Calculated properties

AM05 run on PdCo [R-3m], -0.75% biaxial strain in the (0001) plane (remark: not the ground state) finished: net magnetic moment = 0.00 μB per atom [experiment: unstrained PdCo (alloy, Fm-3m): saturation moment per atom 1.165 μB (magnetic induction)]
PBE run on Ni₅Sc₃B₂ [P4/mbm, No. 127] finished: volume = 12.4 Å³ per atom
PBE run on YbZnS2 [R-3m], at 4 GPa finished: lattice constant a = 3.771 Å, lattice constant c = 18.01 Å, density = 6.793 g/cm³, mean distance to the nearest neighbour = 2.604 Å, shortest distance from Zn to its first shell of neighbours = 2.561 Å, longest distance from Zn to its first shell of neighbours = 2.561 Å
LDA run on wurtzite InN finished: shear modulus (Hill average) = 55.94 GPa, Young's modulus (Hill average) = 148.6 GPa, elastic constant C11 = 226.1 GPa, elastic constant C12 = 115.2 GPa, elastic constant C13 = 94.46 GPa, elastic constant C33 = 239.5 GPa [experiment: C12 104 GPa (298 K); InN (P63mc): C11 225 GPa (film, grazing-incidence inelastic x-ray scattering), C13 108 GPa (film, grazing-incidence inelastic x-ray scattering), C33 265 GPa (film, grazing-incidence inelastic x-ray scattering)]
PBE run on HfZrO4 [P21] finished: shortest distance from Zr to another atom = 2.061 Å
PBE+D3(BJ) run on HfTe₂ [P-3m1, No. 164] finished: density of states within about 0.2 eV of the Fermi level = 0.295 states/eV per atom, mean Fermi velocity = 5.143 10⁵ m/s
SCAN run on TiGeSi₂O₈ [P3m1, No. 156] (remark: doubtful) finished: mean electron effective mass = 4.96 electron masses
SevenNet-0+D3(BJ) (machine-learned potential) run on GeSi₆C₇ [R3m, No. 160] finished: volume = 10.5 Å³ per atom
AM05 run on HfSi₄CGe₄ [R3m, No. 160], under an applied pressure of 5 GPa finished: calculated band gap = 0.00 eV
PBE run on W₂SeO₉ [P4/mmm, No. 123] finished: formation energy = -1.38 eV per atom
HSE06@PBE run on ZnCa₂O₃ [Immm, No. 71], (001) in-plane biaxial strain of +3.6%, no out-of-plane cell relaxation finished: calculated band gap = 3.71 eV
PBE run on Nb₅TaN₆ [Cm, No. 8] finished: volume = 10.7 Å³ per atom
PBEsol run on Al₅BN₆ [R3, No. 146], uniaxial [0001] strain of +1.2% finished: energy relative to the unstrained cell = 1.369 meV/atom, uniaxial stress, positive in tension = 3.991 GPa
PBEsol run on calcite-type AlBO3 [R-3c], -1.5% biaxial strain in the (0001) plane finished: volume = 7.8 Å³ per atom [experiment: unstrained AlBO3 (R-3c): volume 7.91 Å³/atom (diffraction)]
PET-OMat-S (machine-learned potential) run on CrCo₂Si [Fm-3m, No. 225] finished: longitudinal speed of sound in a polycrystal = 6.662 km/s, transverse speed of sound in a polycrystal = 3.331 km/s, elastic Debye temperature = 497.3 K
r2SCAN run on B₂PN, free-standing 2D crystal, in-plane εxx = εyy = +1.5% finished: energy relative to the unstrained cell = 12.76 meV/atom, mean in-plane stress, positive in tension = 3.586 N/m
PBEsol run on hexagonal NiTe (remark: doubtful) finished: formation energy = -0.24 eV per atom [experiment: formation enthalpy -38 kJ/mol (298 K)]
RPBE run on NbBiPb₂O₆ [Amm2, No. 38], (010) biaxial strain, ε = -1% (remark: doubtful: it relaxed to a cell whose proportions differ from the given one's by over 8%) finished: volume = 19.3 Å³ per atom
GLLB-SC run on BiSbTe₃ [R3m, No. 160], uniaxial [11-20] strain of -0.75% finished: calculated smallest direct gap = 0.330 eV
r²SCAN+D3(BJ)-ATM run on SnGeSi₂O₈ [Pm, No. 6], (001) biaxial strain, ε = +1.5% finished: hole mass (harmonic mean over directions) = 1.377 m_e, energy relative to the unstrained cell = 5.396 meV/atom, mean in-plane stress, positive in tension = 6.286 GPa
PBEsol run on GaIn₅P₆ [P31m, No. 157] finished: elastic constant C13 = 37.10 GPa, elastic constant C33 = 138.2 GPa, elastic constant C44 = 28.43 GPa, Poisson's ratio (Hill average) = 0.287, Vickers hardness (empirical estimate) = 5.182 GPa, longitudinal speed of sound in a polycrystal = 4.944 km/s
PBEsol run on TaAgCs₂S₄ [Fddd, No. 70], uniaxial [001] strain of +1% finished: longest distance from Ta to its first shell of neighbours = 2.289 Å, mean transverse strain = -0.212 %
GFN1-xTB (tight binding) run on Pb₄SSeTe₂ [P2/m, No. 10], +1.8% shear deformation between [100] and [010] finished: energy relative to the unstrained cell = 1.716 meV/atom, shear stress = 1.126 GPa
PBE run on Nb₂Se₅ [I4/mmm, No. 139], under an applied pressure of 2 GPa finished: density of states within about 0.2 eV of the Fermi level = 0.512 states/eV per atom